Simulation summary

| compound | space group | experiment | theory | remark | formation energy [eV per atom] |
|---|---|---|---|---|---|
| Hf7ZrSi8 | No. 47 | - | DFT (LDA) | doubtful: it includes the strain energy of another functional's geometry | -0.55 |
| TaNbC | P3m1 | - | SCAN | - | -0.61 |
| MnCr7O12 | No. 148 | - | PBE+U | - | -2.11 |
| SnNiTl2Te4 | No. 121 | - | revPBE | doubtful: it includes the strain energy of another functional's geometry | -0.07 |
| CdPbSe2 | No. 8 | - | rev-vdW-DF2 | - | -0.40 |
| SnHfLaKO6 | No. 216 | - | DFT (PBE) | doubtful: it includes the strain energy of another functional's geometry | -2.55 |
| LaRh2InSn | I4mm | - | LAK | doubtful: it includes the strain energy of another functional's geometry | -0.61 |
| Fe2SeTe | No. 21 | - | DFT (r2SCAN) | doubtful: it includes the strain energy of another functional's geometry | -0.01 |
| HfZr3O8 | C222 | - | DFT (LDA) | - | -3.84 |
| VWS2Se2 | No. 156 | - | PBE+rVV10L | doubtful: it includes the strain energy of another functional's geometry | -0.77 |
| CoPdLiF6 | No. 102 | - | PBE+U | - | -2.21 |
| ZnCd3Te4 | No. 65 | - | PET-MAD-S 1.6 (machine-learned potential) | - | -0.37 |
| Ta4V2C3N3 | P-62m | - | SevenNet-l3i5 (machine-learned potential) | - | -0.65 |
| BiAg2Li | No. 225 | - | DFT (PBEsol) | - | -0.13 |
| Hg2SSe | Cm | - | DFT (r2SCAN) | doubtful | -0.21 |
| MoWSe3Te | No. 156 | - | MACE-MPA-0 (machine-learned potential) | doubtful: it includes the strain energy of another functional's geometry | -0.49 |
| alpha-trisilicon tetranitride | - | formation enthalpy = -828.7 kJ/mol (powder, 298.15 K, fluorine combustion calorimetry) | PET-MAD-S 1.6+D3(BJ) (machine-learned potential) | - | -1.36 |
| SiSn | No. 156 | - | DFT (PBEsol) | - | 0.15 |
| TiMoCN | P3m1 | - | DFT (PBEsol) | - | -0.69 |
| Cr3V4LiO12 | No. 1 | - | PBE+U | - | -2.30 |
| Al2Ag3Co3 | No. 69 | - | MACE-MPA-0 (machine-learned potential) | - | 0.10 |
| GaAlAs2 | P3m1 | - | PET-MAD-S 1.6 (machine-learned potential) | - | -0.52 |
| cadmium metastannate (CdSnO3) | No. 12 | - | DFT (PBE) | - | -1.36 |
| InAuAs2 | No. 123 | - | DFT (PBE) | - | 0.26 |